Simulation summary

formula	space group	case	theory	CBM depth below vacuum [eV]	measured
orthorhombic GeS	Pnma	sheet, 3 layers	HSE06@PBE	3.31	GeS (Pnma): electron affinity = 4.11 eV (photoemission ionisation energy minus band gap)